{"compound": "NaZnZr2F11", "space_group": "C2/m", "method": "r²SCAN", "mean atomic volume [Å3/atom]": 14, "experiment": "volume 13.96 Å³/atom (293 K, diffraction)"}
{"compound": "SrZnSb2", "space_group": "P4/nmm", "method": "r2SCAN+rVV10", "mass density [g/cc]": 6.00, "energy above the convex hull of competing phases [meV/atom]": -10, "cohesive energy [eV per atom]": 2.99, "N(EF) [per eV per atom]": 0.13}
{"compound": "Cu3Al5", "space_group": "F-43m", "method": "r²SCAN", "total magnetic moment per atom [Bohr magnetons per atom]": 0.0}
{"compound": "RaSCl6", "space_group": "R-3m", "method": "r2SCAN+rVV10", "mean atomic volume [Å3/atom]": 26}
{"compound": "Cs3SbS4", "space_group": "I-43m", "method": "r²SCAN", "calculated Eg [eV]": 2.7}
{"compound": "Li3Ag3In2", "space_group": "R3m", "method": "r²SCAN", "mean atomic volume [Å3/atom]": 18}
{"compound": "ordered Ba0.5Sr0.5C2", "space_group": "C2", "method": "HSE", "calculated Eg [eV]": 3.3}
{"compound": "K2NbO3(OH)", "space_group": "Cc", "method": "r²SCAN", "mass density [g/cc]": 3.70, "energy above the convex hull of competing phases [meV/atom]": -11, "cohesive energy [eV per atom]": 5.01}